DFT results

Within MS1, cubic MgTaCo2 in Fm-3m is found to have a net magnetic moment μ of 0.26 μB/atom.

Within GGA-PBEsol, KNaTa2O6 in Amm2 is found to have a lowest Γ-point phonon frequency excluding acoustic modes (imaginary reported as negative) of 40.49 1/cm, a one-third of the trace of the high-frequency dielectric tensor of 5.409 and a mean long-wavelength refractive index of 2.326.

Within GGA-PBEsol, Li2O in Pnma (+3% biaxial strain in the (100) plane, other dimensions held) is found to have a CBM effective mass of 0.75 m0.

Within GGA-PBEsol, hexagonal Ti4PbSb in P-6m2 is found to have a mean atomic volume of 18.0 Å³ per atom.

Within GGA-PBEsol, rhombohedral Mg2AuCu3 in R-3m is found to have a mean atomic volume of 15.0 Å³ per atom.

Within SCAN, FeB-type MnB in Pnma is found to have a net magnetic moment μ of 1.04 μB/atom. When it is measured, the saturation moment per atom is 0.96 μB.

Within HSE, tetragonal Sc6Ru4FeCo in P4/mmm (+2% axial strain in the [100] direction) is found to have an electronic density of states near the Fermi level (within about 0.4 eV) of 0.424 states/eV per atom, a spin polarisation in the vicinity of the Fermi level of -14.42 % and a highest spin moment of any atom of 3.084 μB.

Within DFT-LDA, CuAu-ordered In0.5Ga0.5P (at the lattice parameters of InAlP2) is found to have a CBM effective mass of 0.06 m0. Measurements on In0.5Ga0.5P (alloy, F-43m) find an electron mass of 0.092 m_e (film, optically detected cyclotron resonance).

Within HSE, tetragonal Ni4BSi in P4/mmm is found to have a bulk modulus of 213 GPa.

rhombohedral MgLa2TaO6 in R-3 was studied in r²SCAN (remark: doubtful: a missing or small moment may come from starting with too little spin, or none), where its computed band gap equals 0.00 eV.

Within GGA-PBEsol, tetragonal MnNiZn6 in I4/mmm (at 12 GPa) is found to have a cell parameter a of 5.134 Å, a lattice parameter c of 7.163 Å, a calculated density of 8.897 g/cm3 and an average nearest-neighbor distance of 2.550 Å.

orthorhombic ordered HgSe0.6Te0.4 in Imm2 was studied in BEEF-vdW, where its mean atomic volume equals 34.4 Å³ per atom.